{"compound": "chalcopyrite CdSiAs2", "space_group": "I-42d", "method": "HSEsol", "remark": "without LO-TO splitting", "highest phonon wavenumber at q = 0 (without LO–TO splitting) [cm⁻¹]": 403}
{"compound": "Al₃Ti₄Ta₂NbO₂₀", "space_group": "Cm", "system": "gap: HSE06", "method": "Meep, on r²SCAN with the gap of HSE06", "mask ΔBF between two pitches [nm]": 9.5, "dense L/S contrast of the mask [%]": 100}
{"compound": "Mo₂Zn₃Ga", "space_group": "P6₃/mmc", "method": "r2SCAN meta-GGA", "ΔEf [eV atom⁻¹]": -0.05}
{"compound": "NbNiB", "space_group": "Pnma", "method": "r2SCAN meta-GGA", "elastic shear modulus [GPa]": 171, "Young's modulus of elasticity [GPa]": 424}
{"compound": "ZrS2", "space_group": "P-3m1", "method": "vdW-DF-cx", "average volume per atom [A^3/atom]": 22.1}
{"compound": "TiSCl", "space_group": "Pmmn", "method": "r²SCAN+rVV10", "ΔEf [eV atom⁻¹]": -1.79}
{"compound": "Pd5BH4", "space_group": "R-3m", "method": "r2SCAN meta-GGA", "B0 [GPa]": 157}
{"compound": "La3YSn4O14", "space_group": "R-3m", "method": "r2SCAN meta-GGA", "ΔEf [eV atom⁻¹]": -2.82}
{"compound": "HoPdGa(201)", "space_group": "Pnma", "method": "r2SCAN meta-GGA", "surface energy γ [J m-2]": 1.38}
{"compound": "YSF", "space_group": "P63/mmc", "experiment": "volume = 19.88 Å³/atom (diffraction)", "method": "r2SCAN meta-GGA", "average volume per atom [A^3/atom]": 19.8}
{"compound": "Sr₂Hf₂(O₂)F₁₀", "space_group": "C2/m", "method": "r²SCAN+rVV10", "ΔEf [eV atom⁻¹]": -3.85}
{"compound": "ordered W₀.₂₅Mo₀.₇₅S₂", "space_group": "P6₃/mmc", "system": "temperature: 300", "method": "Boltzmann equation in the hybrid HSE06+D3", "HSE06-BTE ⟨κl⟩ at 300 K [W/m-K]": 50.83, "lattice thermal conductivity along the least conductive direction at 300 K (BTE, HSE06) [W/m-K]": 7.13, "ratio of κL along the most conductive direction to that along the least conductive at 300 K (Boltzmann transport, HSE06)": 10.19, "average phonon linewidth as a percentage of frequency at 300 K from a BTE calculation at the HSE06 level [%]": 0.16, "relative weight of the Wigner coherence term in κ_lat at 300 K (BTE with the HSE06 hybrid functional) [%]": 0.40}